DFT results

[SCAN+rVV10] TiRhPdCu (space group Pmmm, No. 47), in the unit cell of ZrRhPdCu: density of electronic states g(E) within roughly 0.2 eV on either side of the Fermi level = 0.281 states/eV per atom, average band velocity magnitude at E_F = 3.121 10⁵ m/s
[rVV10] Sn₃S₄Se₂ (space group P3m1, No. 156): effective mass of electrons = 0.33 m_e
[BEEF-vdW] CsSrH₂F (space group P4/mmm, No. 123) (remark: without LO-TO splitting): ω_max(Γ) = 946 cm^-1
[r2SCAN+D3(BJ)] YMgAl₄ (space group F-43m, No. 216): calculated bandgap energy = 0.00 eV
[r2SCAN] MgAg3 (space group P63/mmc): volume per atom = 17.5 A^3/atom [observed: MgAg3 (Pm-3m): volume = 17.34 Å³/atom (diffraction)]
[r2SCAN] Ti₃FeAl₄ (space group P4/mmm, No. 123): bulk modulus K = 132 GPa
[r2SCAN] La₂FeAlO₆ (space group I4/m, No. 87), ε_biax = +1.5% in the (001) plane (remark: not the ground state): half-trace of the in-plane stress tensor (compression negative) = 4.476 GPa
[PBEsol] ZnGeP2 (space group P-4m2), +3% biaxial strain in the (001) plane: E(ε) − E(0) = 12.92 meV atom⁻¹, half-trace of the in-plane stress tensor (compression negative) = 3.538 GPa